rhombohedral SnPbSe2 in R-3m, In incorporated on the Pb sublattice, 1/7 substitution / PBE (remark: doubtful) / energy of substitution 0.51 eV
rutile SnO2 / PBE / heat of formation -1.64 eV per atom [experiment: formation enthalpy = -580.7 kJ/mol (tetragonal, 298 K)]
monoclinic CrTi3CN3(010) slab in Cm, d_slab = 7.5 Å / PBEsol / mean nearest-neighbour distance 1.970 Å / slab thickness between the outermost nuclei 6.057 Å / smallest interatomic separation 1.837 Å
2H-PbI2, Bi incorporated on the Pb sublattice, (0001)-oriented, in-plane biaxial strain of -0.75%, 1 of 9 sites doped / PBE+D3(BJ) / energy of substitution 1.86 eV
rock-salt PbTe in Fm-3m, (110) surface, 4.6 Å film / r2SCAN+rVV10 / valence band maximum below the vacuum level 4.82 eV [experiment: PbTe (Fm-3m): ionisation energy = 5 eV (photoemission threshold)]
BaCaF4 in R-3m, (11-20) surface, 4.2 Å film / PBE / CBM depth below vacuum 1.12 eV
monoclinic Cd2AgCCl in Pm, Ni incorporated on the Ag sublattice, 1/6 substitution / SevenNet-0 (machine-learned potential) (remark: doubtful) / energy of substitution -0.37 eV
hexagonal TiO(11-20) slab in P-6m2, d_slab = 4.2 Å / PBEsol / WF 3.40 eV [experiment: TiO (phase not stated): work function = 4.7 eV (photoemission spectroscopy)]
Nb2Mo3 in C2/m, (100) surface, 6.5 Å film / r2SCAN / surface formation energy 3.25 J/m2
orthorhombic SnSi2 in F222, +1.6% biaxial strain in the (110) plane / PBEsol / lattice constant a 5.718 Å / b 5.892 Å / unit-cell parameter c 17.71 Å
TaNb3N4 in P-6m2, W substituting for Ta, 1 in 4 / PET-OMat-S (machine-learned potential) / energy of substitution 1.59 eV
LiNbO3-type TiMnO3 / r2SCAN (remark: not the ground state) / average volume per atom 10.7 Å^3/atom [experiment: TiMnO3 (R-3): volume = 10.89 Å³/atom (diffraction)]
hexagonal NbTa2N3(10-10) slab in P-62m, d_slab = 13.3 Å / PBE / WF 4.46 eV
monoclinic WAs2 in C2/m / PBEsol / computed energy band gap 0.00 eV
AlBN2 in P3m1, (11-20) surface, 10.0 Å film / PBEsol / CBM depth below vacuum 2.49 eV
hexagonal MoTe2 / rev-vdW-DF2 / average volume per atom 25.4 Å^3/atom [experiment: volume = 24.96 Å³/atom (diffraction)]